First-principles data

orthorhombic PtSi by AM05 => ΔHf -0.8 eV/atom [observed: formation enthalpy -120 kJ/mol (298.15 K)]